DFT results

Heusler Rh2MnGe [Fm-3m] | r2SCANh | E_f -0.71 eV atom⁻¹
Ho-Rh compound HoRh [Pm3̄m, #221] | LDA | E_f -0.90 eV atom⁻¹; vs measured: formation enthalpy -174 kJ/mol, or -0.904 eV/atom (298 K, high temperature calorimetry)
half-Heusler PtYSb | MS2 | E_f -1.23 eV atom⁻¹
antifluorite Na₂Se | r2SCAN | E_f -1.27 eV atom⁻¹; vs measured: formation enthalpy -82 kcal/mol, or -1.19 eV/atom (CaF2 type, 298 K)
La-Pt compound LaPt [Cmcm, #63] | BEEF-vdW, with its ensemble's spread | E_f -1.20 eV atom⁻¹; vs measured: formation enthalpy -199 kJ/mol (298 K, high temperature calorimetry)
trigonal NbLiO₃ | B3LYP | E_f -2.85 eV atom⁻¹; vs measured: formation enthalpy -1338 kJ/mol
Tl₂TeI₆ [P2₁/c, #14] | r2SCAN+rVV10, corrected for spin-orbit coupling | E_f -0.38 eV atom⁻¹
L10 PtFe [P4/mmm, #123] | revPBE+D3 | E_f -0.20 eV atom⁻¹; vs measured: formation enthalpy -45.9 kJ/mol (give or take 0.02)
KY(TeO3)2 [Pnma] | revPBE+D3 | E_f -1.87 eV atom⁻¹
lithium zinc germanide Li₂ZnGe [F4̄3m, #216] | SCAN | E_f -0.36 eV atom⁻¹
Cs2Sb [Pnma] | vdW-DF-cx | E_f -0.50 eV atom⁻¹
La₂O₆S [C2/c, #15] | LDA | E_f -3.07 eV atom⁻¹
RhSn2 [I4/mcm] | OFR2 | E_f -0.38 eV atom⁻¹
chromium chloride CrCl₂ [Pnnm, #58] | r2SCAN | E_f -1.41 eV atom⁻¹; vs measured: formation enthalpy -395.4 kJ/mol (orthorhombic, 298 K)
L12 Pd₃Lu | BEEF-vdW, with its ensemble's spread | E_f -0.88 eV atom⁻¹
rutile-type FeF₂ | vdW-DF3-opt2 | E_f -2.00 eV atom⁻¹; vs measured: formation enthalpy -703 kJ/mol (298 K)
rubidium carbide RbC₈ [Fddd, #70] | optB86b-vdW | E_f -0.05 eV atom⁻¹; vs measured: formation enthalpy -48.5 kJ/mol (from graphite and excess metal)
TeCl₄ [C2/c, #15] | B3LYP (remark: it relaxed far from the starting structure) | E_f -0.61 eV atom⁻¹; vs measured: formation enthalpy -326.4 kJ/mol (298 K)
HoN [Fm-3m] | vdW-DF-cx | E_f -1.96 eV atom⁻¹; vs measured: formation enthalpy -1.84 eV/atom (rock salt)
AgPd(IO3)3 [P-1] | MS2 | E_f -0.33 eV atom⁻¹
Sc5Sn3 [P63/mcm] | BEEF-vdW, with its ensemble's spread | E_f -0.64 eV atom⁻¹
gadolinium silicide Gd₅Si₃ [P6₃/mcm, #193] | revPBE+D3 | E_f -0.74 eV atom⁻¹
hardystonite (ZnCa₂Si₂O₇) | r2SCAN | E_f -3.00 eV atom⁻¹
ytterbium boride YbB₆ [Pm3̄m, #221] | rev-vdW-DF2 | E_f -0.41 eV atom⁻¹
lanthanum palladium arsenide LaPd₂As₂ [I4/mmm, #139] | optB88-vdW | E_f -0.89 eV atom⁻¹
Ga₃Nd₃Ge₂O₁₀S₃ [P6̄2c, #190] | BEEF-vdW | E_f -2.13 eV atom⁻¹
ScAlO3 perovskite [Pnma] | vdW-DF-cx | E_f -3.45 eV atom⁻¹
NaB15 [Imma] | BEEF-vdW | E_f -0.06 eV atom⁻¹
KSbSe₂ [P1̄, #2] | revPBE | E_f -0.69 eV atom⁻¹
zircon-type CrYO₄ | LAK | E_f -2.84 eV atom⁻¹
Zr-Pb compound Zr₅Pb₃ [P6₃/mcm, #193] | HSE06, corrected for spin-orbit coupling | E_f -0.41 eV atom⁻¹; vs measured: formation enthalpy -404 kJ/mol (give or take 0.032, by direct synthesis calorimetry)
defect chalcopyrite Ga₂ZnS₄ [I4̄, #82] | r2SCAN | E_f -0.89 eV atom⁻¹